MgPTe$_3$ (space group R-3, no. 148) / r2SCAN+rVV10 / effective mass of conduction electrons within the a–b plane 0.48 m0 / electron effective mass m$_e$* along the c direction 12 m0
SrNiIn4 (space group Cmcm) / r²SCAN / rigidity modulus 31.4 GPa / Young's modulus of elasticity 79.4 GPa / ν 0.26 / ρ 7.14 g cm⁻³ / bulk modulus 56.1 GPa / universal elastic anisotropy (A$_U$) 0.32
EuY$_2$Se$_4$ (space group Pnma, no. 62) / r2SCAN+rVV10 / E$_{form}$ -2.3 eV per atom
ScIr4Ge2 (space group P42/mnm) / r²SCAN / abs. cross section per particle volume (small sphere in water, 400–700 nm) 12 μm²/μm³ / abs. cross section per particle volume (small sphere in water, 700–1350 nm) 3.9 μm²/μm³
MoPt6Cu (space group P4/mmm) / r²SCAN / E$_{form}$ -0.3 eV per atom
BaMg$_2$Al$_2$ (space group I4/mmm, no. 139) / r²SCAN / worst-axis resistivity scaling figure of merit ρ$_0$ × λ 19.4 ×10⁻¹⁶ Ω m²
V$_5$MoFe$_4$ (space group P4/mmm, no. 123) / r²SCAN / abs. cross section per particle volume (small sphere in water, 400–700 nm) 10 μm²/μm³ / abs. cross section per particle volume (small sphere in water, 700–1350 nm) 5.1 μm²/μm³
KRuO$_4$ (space group I4$_1$/a, no. 88) / r²SCAN / cell volume per atom 17 A^3/atom; vs lab value: volume = 17.03 Å³/atom (diffraction)
HfCu$_2$Ga$_2$ (space group P4/nmm, no. 129) / r²SCAN / R(450 nm) 46 % / R(550 nm) 48 % / R(633 nm) 49 % / R(650 nm) 49 %
NbW$_2$ (space group I4/mmm, no. 139) / r²SCAN / mean Bader atomic volume of niobium 14.1 Å^3 / mean Bader atomic volume of tungsten 17.7 Å^3
LaPtAuGa$_2$ (space group P4/nmm, no. 129) / r²SCAN / width of the hyperbolic region 0.02 eV / mean imaginary part of the interband dielectric function from 800 to 2500 nm 44
Pd$_{15}$CuIn$_4$ (space group P4/mmm, no. 123) / r²SCAN / plasma energy ħω_p 4.05 eV / v$_F$,rms 3.93 ×10⁵ m/s / product of electrical resistivity ρ and carrier mean free path λ 14.7 ×10⁻¹⁶ Ω m² / smallest principal plasma frequency 3.55 eV / largest intraband plasma frequency 4.29 eV / resistivity–mean free path product along the best axis 12.8 ×10⁻¹⁶ Ω m²
Sr$_3$Pd$_2$Ge$_4$ (space group C2/m, no. 12) / r²SCAN / R(450 nm) 41 % / R(550 nm) 46 % / R(633 nm) 40 % / R(650 nm) 40 %
FeNi$_2$Pd$_5$ (space group Pbam, no. 55) / r²SCAN / cell volume per atom 14 A^3/atom
Zn$_4$GaAl$_5$ (space group C2/m, no. 12) / r²SCAN / Zn 3d orbital occupancy per atom 9.9 / occupied Zn 3d band centre relative to E$_F$ -7.97 eV / Ga 4s orbital occupancy per atom 1.2 / occupied Ga 4s band centre relative to E$_F$ -6.03 eV / Ga 4p orbital occupancy per atom 2.4 / occupied Ga 4p band centre relative to E$_F$ -4.46 eV
Ba3WO6 (space group Fm-3m) / r2SCAN shifted to the HSE06 gap / E$_{onset}$ (direct absorption, α = 10/μm) 5.17 eV / coefficient of direct absorption for 589 nm light 0.00 per μm / η$_{max}$ of an ideal 0.5 μm thick solar cell (direct transitions only) 0.0 %
PuSnCl5 (space group P21/m) / r2SCAN+rVV10 / magnetisation μ$_{0M}$ 0.30 T
Sr$_4$Al$_6$MoO$_{16}$ (space group I-4m2, no. 119) / HSE06 / calculated smallest direct gap 5.09 eV / calculated SOC-corrected band gap 5.09 eV
Ca$_2$MnTe$_3$ (space group Cmcm, no. 63) / r2SCAN+rVV10 / Mn–Te nearest-neighbor distance 2.69 Å / Ca–Te nearest-neighbor distance 3.14 Å
nadorite (PbSbO$_2$Cl) / r²SCAN / valence-band separation E$_{v1}$ − E$_{v2}$ 1.21 eV
Y$_6$PtZn$_5$ (space group Cmmm, no. 65) / r²SCAN / incompressibility 73 GPa
Y$_5$Mn$_2$C$_7$ (space group Cmmm, no. 65) / r²SCAN / rigidity modulus 67.2 GPa / Young's modulus of elasticity 167 GPa / ν 0.24 / ρ 5.34 g cm⁻³ / bulk modulus 107 GPa / universal elastic anisotropy (A$_U$) 1.7
C$_9$H$_9$FN$_2$O (space group P-1, no. 2) / r2SCAN+rVV10 / slope of E$_g$ versus pressure -59.4 meV/GPa / calculated volumetric deformation potential of the energy gap 0.78 eV / calculated direct band gap deformation potential ∂E$_g$,dir/∂ln V 0.97 eV / bulk modulus 13.2 GPa
Fr$_2$EuCl$_4$ (space group I4/mmm, no. 139) / r2SCAN+rVV10 / E$_{form}$ -2.5 eV per atom